TaNbN₂ (Imm2) | r²SCAN | lowest optical phonon at the zone centre (negative if imaginary) 194.2 cm⁻¹
Mg₃Al₂N₄ (C2/c), biaxially strained by +2% in the (100) plane | LDA (remark: doubtful) | hole mass (harmonic mean over directions) 0.722 m_e
Nb2CuAl (Pmmm), +1% biaxial strain in the (001) plane | BLYP (remark: doubtful) | mean Fermi velocity 3.392 10⁵ m/s
VO₂ (I4₁/amd), pressure: 3 GPa | GGA-PBEsol | density of states within about 0.2 eV of the Fermi level 0.623 states/eV per atom | spin polarisation near the Fermi level 97.47 % | largest spin moment on one atom 1.057 μB
η-Cu2In (P63/mmc), at 5 GPa | optB88-vdW | density of states within about 0.2 eV of the Fermi level 0.190 states/eV per atom
Cd2SeTe (P3m1), +1.6% biaxial strain in the (0001) plane, other dimensions held | PET-OMat-S (machine-learned potential) | energy relative to the unstrained cell 4.465 meV/atom | mean in-plane stress, positive in tension 1.301 GPa
Ni₄SiGe₃ (Pm) | PET-OMAD-S (machine-learned potential) | volume 12.8 Å³/atom
YSc₂InN₄ (P2/m) | r²SCAN | theoretical band gap 1.21 eV
Sn₃ZnO₄ (Cm) | rev-vdW-DF2 (remark: doubtful) | electron effective mass 0.46 m_e
NbW2Mo3 (Cmm2) | r2SCAN+rVV10 | theoretical band gap 0.00 eV
CaCu5 (P6/mmm), +1.5% biaxial strain in the (0001) plane | LDA | density of states within about 0.2 eV of the Fermi level 0.419 states/eV per atom
SnCuO₂, two-dimensional (2D) nanosheet, uniaxial strain of +4.5% in the sheet plane, transverse to the shortest primitive vector, no Poisson relaxation | SevenNet-l3i5 (machine-learned potential) | energy relative to the unstrained cell 13.55 meV/atom | uniaxial stress, positive in tension 2.498 N/m
K₃Sb (P6₃/mmc), biaxially strained by +2% in the (0001) plane | HSE06@PBE | theoretical band gap 0.91 eV [observed: K3Sb (hexagonal, Na3As type, P63/mmc): band gap 1.1 eV (n-type)]
YScGe (I4/mmm) | r²SCAN | formation energy -0.86 eV/atom
TaSe₂, two-dimensional (2D) nanosheet | PBEsol+SOC | theoretical band gap 0.00 eV
B1 LiCl | SCAN | volume 16.7 Å³/atom [observed: volume 17.00 Å³/atom (diffraction)]
InGaSbAs (Cm) | LDA | density of states within about 0.4 eV of the Fermi level 0.079 states/eV per atom
ScTlSe₂ (R3̄m), uniaxially strained by -2.4% along [0001] | PET-OMat-S (machine-learned potential) | volume 26.3 Å³/atom
LaYCu₂Sb₄ (P4mm) | SevenNet-l3i5 (machine-learned potential) (remark: without LO-TO splitting) | highest zone-center phonon 145 cm-1
Au₂HgPb (P6̄m2), pressure: 0.5 GPa | GGA-PBE | density of states within about 0.4 eV of the Fermi level 0.356 states/eV per atom
ZnCdGaIn₃O₈ (R3m) | MACE-MPA-0 (machine-learned potential) | formation energy -1.67 eV/atom
AgCuCl2 (P3m1) | GFN1-xTB (tight binding) | volume 23.7 Å³/atom
SrSi₂ (P3̄m1) | GGA-PBE | volume 23.7 Å³/atom [observed: SrSi2 (P4332): volume 23.04 Å³/atom (diffraction)]
kesterite-type Cu₂ZnSiS₄ | MACE-MPA-0 (machine-learned potential) | volume 18.4 Å³/atom [observed: Cu2ZnSiS4 (Pmn21): volume 18.26 Å³/atom (296 K, diffraction)]
CdZn₃Te₄ (Cm), biaxially strained by -2.25% in the (001) plane | revPBE | electron effective mass 0.10 m_e
GeSi3O8 (P321), -2% biaxial strain in the (0001) plane | GGA-PBEsol | lattice constant a 4.965 Å | lattice constant c 17.72 Å | density 2.501 g/cm³ | mean distance to the nearest neighbour 1.636 Å | shortest distance from O to its first shell of neighbours 1.618 Å | strain normal to the (0001) plane 0.541 %
perite PbBiO₂Cl, biaxially strained by -3% in the (100) plane | GGA-PBEsol | longest distance from Cl to its first shell of neighbours 3.564 Å | strain normal to the (100) plane 1.544 %
MgCdZn2O4 (Amm2), +1.2% biaxial strain in the (001) plane | PBEsol+D3 | hole mass (harmonic mean over directions) 0.516 m_e | energy relative to the unstrained cell 2.028 meV/atom | mean in-plane stress, positive in tension 2.049 GPa
SnSSe, two-dimensional (2D) nanosheet | GGA-PBEsol (remark: doubtful) | electron affinity 5.45 eV
PbHgSSe (P4/mmm) | GGA-PBEsol | formation energy -0.32 eV/atom
La2Au2GeSn (P3m1) | PET-MAD-S 1.6 (machine-learned potential) | lowest optical phonon at the zone centre (negative if imaginary) 31.25 cm⁻¹
Ni₂GeSi (Pmc2₁), uniaxially strained by -1.5% along [100] | GGA-PBEsol | lattice constant a 3.336 Å | lattice constant b 5.683 Å | lattice constant c 5.251 Å | density 7.275 g/cm³ | mean distance to the nearest neighbour 2.292 Å | shortest distance from Ge to its first shell of neighbours 2.316 Å